First-principles data

Q: What does PET-OMat-S (machine-learned potential) give for In3Ga3N4As2 [Cm] (+1% biaxial strain parallel to (001))?
A: The cell volume per atom is 17.7 Å³/atom.

Task: estimate the LAK result for TaNb2C3 [Immm].
Answer: density of states within about 0.2 eV of the Fermi energy 0.313 states/eV per atom

Task: estimate the DFT (r2SCAN) result for Sn2Pb5Si [P3m1].
Answer: cell volume per atom 37.1 Å³/atom

Task: estimate the rSCAN result for Ag5NiSn2 [Pm].
Answer: density of states within about 0.2 eV of the Fermi energy 0.359 states/eV per atom

Q: What does vdW-DF-cx give for SnGeO2 [Cmc21]?
A: The CBM effective mass is 0.32 m0.

Task: estimate the DFT (r2SCAN) result for β-Si3N4 [P63/m].
Answer: cell volume per atom 10.4 Å³/atom
Experiment gives it a volume of 10.42 Å³/atom (diffraction).

Task: estimate the DFT-PBEsol result for CaTiCd4Sb4 [P2/m] (uniaxial strain ε = -2.4% along [010]).
Answer: calculated electronic band gap 0.00 eV

Task: estimate the r2SCAN+D3(BJ)-ATM result for HfZrTi2O8 [Pmm2].
Answer: hole effective mass (harmonic mean over directions) 2.039 m0

Q: What does MACE-MPA-0 (machine-learned potential) give for Zn2HfSnO6 [R3]?
A: The ΔHf is -2.24 eV atom⁻¹.

Q: What does DFT-PBEsol give for WTaO4 [I-4m2] (under an applied pressure of 12 GPa)?
A: The cell volume per atom is 10.6 Å³/atom.

Q: What does GFN1-xTB (tight binding) give for CdAg6Cl8 [Fm-3m] (remark: doubtful)?
A: The hole effective mass (harmonic mean over directions) is 0.968 m0.

Q: What does MACE-MPA-0 (machine-learned potential) give for cubic SrF2 [Fm-3m] (+0.8% biaxial strain in the (110) plane)?
A: The cell volume per atom is 17.1 Å³/atom.
Experiment gives unstrained SrF2 (Fm-3m) a volume of 15.54 Å³/atom (diffraction).

Task: estimate the MACE-MPA-0 (machine-learned potential) result for PbTa2O6 [R3].
Answer: lowest zone-center optical phonon frequency (negative if imaginary) -32.70 cm^-1

Q: What does DFT-PBEsol give for Pb2Sn4S3Se3 [P2/m] (+0.8% biaxial strain parallel to (001))?
A: The cell volume per atom is 25.9 Å³/atom.

Q: What does PET-OMat-S (machine-learned potential) give for Hf2Ti2CrC5 [R-3m]?
A: The VRH shear modulus G is 151.6 GPa, the modulus of elasticity (Hill average) is 373.2 GPa, the elastic stiffness constant C11 is 429.5 GPa, the elastic stiffness constant C12 is 140.3 GPa, the elastic stiffness constant C13 is 131.7 GPa and the elastic stiffness constant C33 is 414.4 GPa.

Q: What does DFT (LDA) give for SrAl2ZrO6 [I-42m]?
A: The hole effective mass (harmonic mean over directions) is 0.982 m0.

Task: estimate the r2SCAN+rVV10 result for wurtzite MgTe (+1.6% biaxial strain parallel to (11-20)).
Answer: cell volume per atom 33.9 Å³/atom
In the lab, unstrained MgTe (P63mc) shows a volume of 32.42 Å³/atom (diffraction).

Task: estimate the hybrid DFT (HSE06) result for AsGa2N3 [Imm2] (remark: doubtful: the step to a band edge, which was taken from another method's bands, may not hold here).
Answer: calculated electronic band gap 0.74 eV

Task: estimate the CHGNet 0.3.0 (machine-learned potential) result for hexagonal Na3Sb.
Answer: elastic stiffness constant C11 16.41 GPa, elastic stiffness constant C12 21.89 GPa, elastic stiffness constant C13 3.05 GPa, elastic stiffness constant C33 22.00 GPa and elastic stiffness constant C44 2.07 GPa

Q: What does DFT-PBEsol give for Ag3Cu4Al3 [P3m1] (+1.5% biaxial strain in the (0001) plane)?
A: The density of states within about 0.2 eV of the Fermi energy is 0.236 states/eV per atom and the mean biaxial stress (tension positive) is 2.503 GPa.

Q: What does DFT (LDA) give for CsMgF3 [Pm-3m] (with the lattice vectors of RbMgF3)?
A: The hole effective mass (harmonic mean over directions) is 1.120 m0.

Task: estimate the hybrid DFT (HSE06) result for WMoSe2S2 [P-6m2].
Answer: calculated Eg^dir 1.078 eV
As measured, WMoSe2S2 (alloy, P63/mmc) has an optical gap of 1.74 eV (nanostructure, UV-Vis absorbance).

Task: estimate the HSE06@PBE result for tetragonal ZrO2.
Answer: calculated Eg^dir 6.191 eV
Experiment gives ZrO2 (tetragonal, P42/nmc) a smallest direct gap of 5.87 eV (film, nanostructure, 5 nm layers in Al2O3 nanolaminate, Al2O3 absorption subtracted, optical transmission and reflection).

Q: What does HSE06@PBE give for In2GaAlO6 [R3] (under an applied pressure of 2 GPa)?
A: The calculated Eg^dir is 4.003 eV.